{"formula": "HfZr3O8", "sg": "Pmm2", "xc": "HSE03", "calculated width of the largest electronic gap close to EF [eV]": 5.527, "calculated energy separation between the highest filled and lowest empty states [eV]": 5.527}
{"formula": "CdHgZnTe3", "sg": "Imm2, #44", "case": "(100) slab, 4.5 Å film", "xc": "HSE06@PBE", "calculated smallest direct gap [eV]": 2.332}
{"formula": "BiSeI", "sg": "Pnma, #62", "xc": "GGA-PBEsol", "V/N [Å3/atom]": 31.9, "measured": "volume = 32.34 Å³/atom (293 K, diffraction)"}
{"formula": "ZrTi3Nb2N6", "sg": "P4/mmm, #123", "case": "carbon dopant on a nitrogen site (next to 6 Ti), 8.33% C", "xc": "GGA-PBEsol", "near-Fermi-level density of states (DOS, window half-width ≈ 0.4 eV) [states/eV per atom]": 0.429}